Computed values

DD-RSH-CAM run on rhombohedral AlGaN2 in No. 166 finished: computed minimum vertical band gap = 4.872 eV
r2SCAN+rVV10 run on tetragonal HgCdO2 in No. 122 finished: ΔHf = -0.7 eV atom⁻¹
vdW-DF2 run on rhombohedral SnCu2Br6 in No. 148 finished: ΔHf = -0.8 eV atom⁻¹
HSE06 run on tetragonal Pd2NbCd in No. 123 finished: computed VBM–CBM gap = 0.0 eV
r2SCAN+D3(BJ)-ATM run on n = 2 Ruddlesden–Popper Ti2Sr3O7, +1.6% biaxial strain in the (001) plane finished: elastic strain energy = 6.218 meV/atom, average in-plane stress (tensile positive) = 4.696 GPa
r2SCAN+D3(BJ) run on rhombohedral stannic selenide in No. 166 finished: cell volume per atom = 27 Å³ per atom [measured: SnSe2 (P-3m1): volume = 25.64 Å³/atom (diffraction)]
LDA run on monoclinic AlBiTe3 in No. 11 finished: ΔHf = -0.2 eV atom⁻¹
PBEsol run on trigonal mercury(II) selenide in No. 154, -0.75% uniaxial strain along [1-100] finished: wavenumber of the lowest-lying optical phonon at the Brillouin zone centre (negative if imaginary) = 26.57 cm⁻¹
PBEsol+SOC run on orthorhombic TiGeSi in No. 43 finished: near-Fermi-level density of states (DOS, window half-width ≈ 0.2 eV) = 0.369 states/eV per atom
r²SCAN run on tetragonal AuPd3 in No. 139, -2.25% biaxial strain in the (100) plane, other dimensions held (remark: without LO-TO splitting) finished: highest-frequency Γ mode without LO–TO splitting = 226 cm⁻¹
vdW-DF-C09 run on trigonal Zn3HgCd2Se6 in No. 156 finished: ΔHf = -0.5 eV atom⁻¹
PBEsol on HSE06 bands with spin–orbit coupling run on rock-salt aluminium nitride, at 5 GPa finished: electron mobility averaged over all directions at 300 K = 812.9 cm2/V·s, μh (300 K, directional average) = 77.36 cm2/V·s [measured: AlN (P63mc) at ambient pressure: electron mobility = 426 cm²/(V s); AlN (wurtzite, P63mc) at ambient pressure: hole mobility = 14 cm²/(V s) (highest value)]
HSE06 run on ZrTiV10 in C2/m finished: near-Fermi-level density of states (DOS, window half-width ≈ 0.4 eV) = 1.092 states/eV per atom, ω_max(Γ) of the simulation cell = 294.4 cm⁻¹
PBEsol run on tetragonal IrMnSrP2 in No. 119 finished: ΔHf = -0.9 eV atom⁻¹
mBJ run on trigonal AlGaInN3 in No. 156 finished: computed minimum vertical band gap = 1.782 eV
r²SCAN run on orthorhombic CoPdW in No. 63 finished: mass per unit volume = 14.51 g/cm³, average nearest-neighbor distance ⟨dNN⟩ = 2.560 Å, cell length a = 2.696 Å, unit-cell edge length b = 13.87 Å, c-axis length = 4.276 Å, mean distance between the cobalt site and the 12 closest atoms = 2.613 Å